Calculated properties

* MgZrNi2Bi2 (I-42d): r2SCAN+rVV10, averaged at 300 K direction-averaged hole mass 0.35 m_e
* LiTaB4 (P6/mmm): r2SCAN ρ 6.94 g/cm³, E$_{hull}$ (compound itself excluded from the hull) 25 meV per atom, cohesive energy (E$_{coh}$) 6.25 eV atom⁻¹, density of states at the Fermi energy 0.10 per eV per atom
* 1T-ZrS$_2$: r2SCAN formation enthalpy -1.79 eV atom⁻¹; vs lab value: formation enthalpy -576.9 kJ/mol (at 298 K)
* FeCoAs (P-62m): r2SCAN magnetization M 0.00 μB per atom
* CsK$_2$As$_7$P$_4$ (P-1): r2SCAN+rVV10 Brillouin figure (n⁷p²/ρv)_max 4634.3 10⁻⁹ m² s/kg, mean refractive index change per unit pressure 120.26 10⁻³ per GPa, largest longitudinal-mode acousto-optic figure of merit 986.8 10⁻¹⁵ s³/kg
* CaFe$_2$P$_2$ (I4/mmm): PBEsol cell volume per atom 13.8 A^3/atom; vs lab value: volume 14.84 Å³/atom (diffraction)
* KCu$_3$S$_2$ (P-3m1): HSE06 cell volume per atom 25.0 A^3/atom; vs lab value: KCu3S2 (C2/m): volume 18.23 Å³/atom (diffraction)
* RbAl(SO$_3$)(OH)$_2$ (Ama2): r2SCAN ρ 3.04 g/cm³, E$_{hull}$ (compound itself excluded from the hull) 73 meV per atom, cohesive energy (E$_{coh}$) 4.52 eV atom⁻¹